Computed values

According to DFT-PBEsol, Ta3VSe10 (Cm, monoclinic) (-1% biaxial strain parallel to (001)) has a longest distance from Se to its first shell of neighbours of 2.564 Å and a strain normal to the (001) plane of 1.242 %.

At the RPBE level, CoPtSn4 (P4/mmm, tetragonal) shows a bulk modulus of 93 GPa.

At the DFT-PBEsol level, MgCdZn8Se10 (P3m1, trigonal) (+1.5% biaxial strain parallel to (10-10)) shows a volume of 24 Å³/atom.

At the optB88-vdW level, ZrSiC2 (P63mc, hexagonal) (-3% biaxial strain parallel to (0001)) shows a hole mass (harmonic mean over directions) of 0.588 m_e, an energy relative to the unstrained cell of 25.82 meV/atom and a mean in-plane stress, positive in tension of -10.69 GPa.

At the AM05 level, Zr3Ge2SiN8 (Pm, monoclinic) shows an energy of formation of -1.0 eV/atom.

According to DFT-PBE, SnGeO4 (Pmn21, orthorhombic) has a volume of 11 Å³/atom.

According to MACE-MPA-0 (machine-learned potential), Sn3SiO8 (R-3, rhombohedral) (+2.4% biaxial strain parallel to (0001)) has an energy relative to the unstrained cell of 18.08 meV/atom and a mean in-plane stress, positive in tension of 11.03 GPa.

At the DFT-PBEsol level, tetragonal diplatinum silicide (under uniaxial strain of +1.2% in the [100] direction) shows a density of states within about 0.2 eV of the Fermi level of 0.257 states/eV per atom, a mean Fermi velocity of 10.22 10⁵ m/s, an energy relative to the unstrained cell of 0.956 meV/atom and a uniaxial stress, positive in tension of 1.805 GPa.

According to AM05, Cd2BiCl (R-3m, rhombohedral) has a volume of 28 Å³/atom.

At the DFT-PBE level, Fe3PtNi2 (C2/m, monoclinic) (+2% biaxial strain parallel to (001)) shows a volume of 12 Å³/atom.

As measured, CuCl (P63mc) has a volume of 21.25 Å³/atom (diffraction). At the SevenNet-l3i5 (machine-learned potential) level, wurtzite CuCl (P63mc) shows a volume of 20 Å³/atom.

According to PBEsol+D3(BJ), CdZnAsBr (R3m, rhombohedral) has an energy of formation of -0.2 eV/atom.